Simulation summary

Cd3Hg2S4Te (space group R3m, No. 160), +1.5% equibiaxial strain in (10-10) by r2SCAN => volume 27.8 Å³/atom
TeZn (space group P6_422, No. 181), external pressure of 2 GPa by SevenNet-l3i5 (machine-learned potential) => volume 25.7 Å³/atom; vs lab value: TeZn (F-43m) at ambient pressure: volume 28.22 Å³/atom (diffraction)
Al5InP3Sb3 (space group P3m1, No. 156), +1.6% equibiaxial strain in (0001) by r2SCAN => volume 26.2 Å³/atom
SrSnS3 (space group Pm-3m) by r2SCAN => volume 25.1 Å³/atom
B2C2LiNa (space group P-6m2, No. 187), under uniaxial strain of +1% in the [0001] direction by PBEsol => volume 8.6 Å³/atom
CuMnO2 (space group P-1, No. 2) by PBEsol => volume 11.2 Å³/atom; vs lab value: CuMnO2 (C2/m): volume 11.38 Å³/atom (diffraction)
CdPb2SnTe4 (space group R3m, No. 160), R3m-type order, 20% pairs of dissimilar atoms by PET-OMAD-S (machine-learned potential) => volume 31.1 Å³/atom
O2Si (space group P2_1/c, No. 14) by SevenNet-0+D3(BJ) (machine-learned potential) (remark: doubtful) => volume 15.6 Å³/atom; vs lab value: O2Si (P3221): volume 13.03 Å³/atom (diffraction)
InB2 (space group P6/mmm) by PBEsol => volume 11.4 Å³/atom
AuB4Hf (space group P6/mmm, No. 191) by LDA => volume 10.0 Å³/atom
C10H6Se2 (space group P-1) by r2SCAN+D3(BJ) => volume 11.6 Å³/atom; vs lab value: volume 12.25 Å³/atom (298 K, diffraction)
CoCuInSb (space group P2/m) by PBEsol => volume 17.2 Å³/atom
Ba2O6PbU (space group Fm-3m, No. 225) by r2SCAN => volume 18.0 Å³/atom
Cl2O2S (space group Fdd2, No. 43), external pressure of 2 GPa by rev-vdW-DF2 (remark: doubtful: it relaxed to a cell whose proportions differ from the given one's by over 8%) => volume 18.5 Å³/atom
Hf2ZnAl (space group P4/mmm) by SOGGA => volume 17.6 Å³/atom
BaLaN (space group P4/nmm, No. 129) by r2SCANh => volume 32.6 Å³/atom
IrTi3 (space group P4/mmm, No. 123) by GAM => volume 15.6 Å³/atom; vs lab value: IrTi3 (Pm-3n): volume 15.71 Å³/atom (diffraction)
Ba2ZnAg3Sn4 (space group P-4m2) by PBEsol => volume 25.5 Å³/atom
BiMg (space group P6_3/mmc, No. 194) by PBEsol => volume 27.5 Å³/atom
In2BiP (space group P-4m2) by SevenNet-0+D3(BJ) (machine-learned potential) (remark: doubtful: it relaxed to a cell whose proportions differ from the given one's by over 8%) => volume 31.6 Å³/atom
Ge2Mg3O12Si2Zn (space group P1, No. 1) by r2SCAN => volume 10.6 Å³/atom
Al3As6Ga2In (space group P3m1, No. 156) by PBEsol => volume 23.8 Å³/atom
CsCl-type LaIn (space group Pm-3m) by HSE06 => volume 30.9 Å³/atom
CTe2 (space group Pa-3, No. 205) by r2SCAN+rVV10 => volume 35.3 Å³/atom